First-principles data

| Crystal | Space group | System | Functional | Remark | Result | experiment |
|---|---|---|---|---|---|---|
| CoFe2F6 | C2/m, #12 | - | r2SCAN+U | - | largest atomic magnetic moment 3.47 μ_B; magnetization 0.55 T; FM stabilisation energy against the most favourable competing order -19 meV per magnetic atom | - |
| ErAgTe2 | P3m1, #156 | - | r²SCAN | 4f levels left out | calculated energy gap 1.4 eV | - |
| Sr2OsO5 | C2/c, #15 | - | r²SCAN | - | maximum altermagnetic splitting ΔE_max 0.19 eV; mean altermagnetic spin-splitting energy ⟨ΔE⟩ 0.045 eV; energy gain of the most stable altermagnetic configuration over the lowest non-altermagnetic one 2.9 meV per magnetic atom | - |
| CrB2 | R-3m, #166 | - | r²SCAN | - | largest atomic magnetic moment 0.25 μ_B; magnetization 0.00 T; abs(P(EF)) 0.0 %; FM stabilisation energy against the most favourable competing order -1 meV per magnetic atom | CrB2 (P6/mmm): ordered moment 0.5 μB (for Cr, in a cycloidal order, by neutron scattering, on a very thin sample) |
| BaCu2Fe2S5 | Imma, #74 | - | r²SCAN | - | calculated energy gap 0.0 eV | - |
| orthorhombic CuS | Cmcm, #63 | - | r²SCAN | - | average volume per atom 17 A^3/atom | volume 16.71 Å³/atom (8 K, diffraction) |
| BaGe2 | Cmcm, #63 | - | r²SCAN | - | calculated energy gap 0.0 eV | BaGe2 (orthorhombic, Pnma): band gap 1.0 eV |
| CeIrPt2 | P4/mmm | - | r²SCAN | - | calculated energy gap 0.0 eV | - |
| K2HfSb2 | Ibam, #72 | - | r²SCAN | - | mass per unit volume 4.16 g/cm³; E_coh 3.24 eV per atom | - |
| NaCuFe2Te3S | Cm, #8 | - | a study of an altermagnet's splitting in HSE06 (with r2SCAN's k-mesh correction) | from a coarse k-mesh | mean AM spin splitting at the HSE06 level 0.069 eV | - |
| SrSmIr | Cmcm, #63 | - | r²SCAN | - | mass per unit volume 7.50 g/cm³; energy relative to competing phases 95 meV/atom; DOS(EF) 0.63 per eV per atom | - |
| Gd(NH2)3 | P63/m | - | r2SCAN+rVV10 | - | formation energy per atom -0.6 eV per atom | - |
| Ti5Sn2S12 | C2/m, #12 | - | r2SCAN+rVV10 | - | average volume per atom 22 A^3/atom | - |
| LiMo3Se3Br | P-1, #2 | without spin polarization | r²SCAN | - | G 30 GPa; Young's modulus 76 GPa | - |
| Fe3(H2PO4)(PO4)(OH)5·H2O | Cm, #8 | - | r2SCAN+rVV10 | - | largest atomic magnetic moment 3.93 μ_B; magnetization 0.00 T; FM stabilisation energy against the most favourable competing order -141 meV per magnetic atom | - |
| BaLaFeO4 | I4mm, #107 | - | r2SCAN+U | - | mass per unit volume 6.50 g/cm³; energy relative to competing phases 33 meV/atom | - |
| Ag2SnSe3 | Cc | - | r2SCAN+rVV10 | - | formation energy per atom -0.3 eV per atom | - |
| KV2F6 | Ima2, #46 | - | r2SCAN+rVV10 | - | formation energy per atom -3.2 eV per atom | - |
| LiRhB | Fddd, #70 | - | r²SCAN | - | mass per unit volume 5.51 g/cm³; energy relative to competing phases 191 meV/atom; E_coh 4.73 eV per atom; DOS(EF) 0.28 per eV per atom | - |
| AcP | Fm-3m, #225 | - | HSEsol | - | calculated energy gap 0.4 eV | - |
| LiAlO2 | Fd-3m, #227 | - | HSE | - | calculated direct band gap 8.37 eV; mass per unit volume 3.48 g/cm³; energy relative to competing phases 9 meV/atom | LiAlO2 (phase not stated): density 2.554 g/cm³ |
| Tl2PbZrS4 | C2/c | - | r2SCAN+rVV10 | - | formation energy per atom -1.1 eV per atom | - |
| rhombohedral LaFeO3 | R-3c | - | r2SCAN+rVV10 | - | net spin moment 0.0 μ_B/atom | LaFeO3 (orthorhombic perovskite, Pnma): saturation moment per atom 0.0088 μB (single crystal, in a saturating field, weak ferromagnetic moment of canted antiferromagnet, bulk) |
| PrMoO3 | Pnma, #62 | - | r2SCAN+U | - | mass per unit volume 7.11 g/cm³; energy relative to competing phases -67 meV/atom | - |
| K2Ag2HfS4 | C222, #21 | - | r2SCAN+rVV10 | - | mass per unit volume 4.31 g/cm³; E_coh 4.18 eV per atom | - |
| NaSbSe2 | R-3m | - | r²SCAN | - | net spin moment 0.0 μ_B/atom | - |
| CsTlMnO3 | P21/m | - | r2SCAN+U | - | mass per unit volume 5.43 g/cm³; energy relative to competing phases -13 meV/atom | - |
| Fe2Si3 | P-4c2, #116 | - | a learned potential, on a structure that the potential relaxed and DFT didn't | - | equilibrium volume V0 from ML force field relaxation only (no DFT relaxation) 11.83 A^3/atom; formation energy from a machine-learning potential on its own relaxed structure without DFT relaxation -0.292 eV per atom; MLP-predicted formation energy with respect to competing phases for a structure relaxed by the MLP only, without DFT 63 meV/atom | - |
| Na2AgF4 | P21/c | - | r²SCAN | - | energy required to liberate one F2 molecule 3.59 eV per molecule; first-step weight loss due to F2 release 8.3 % | - |
| LiRhAs | Pnma, #62 | - | r²SCAN | - | formation energy per atom -0.7 eV per atom | - |
| KMgAlP2 | C2/m | - | LAK | - | mass per unit volume 2.12 g/cm³; energy relative to competing phases 33 meV/atom | - |
| CsRb3O2 | P-4m2, #115 | - | AFQMC on cohesion (with the RPA's size correction) | - | AFQMC cohesive energy 2.50 eV per atom; proportion of the cohesion energy arising from correlation effects 66 % | - |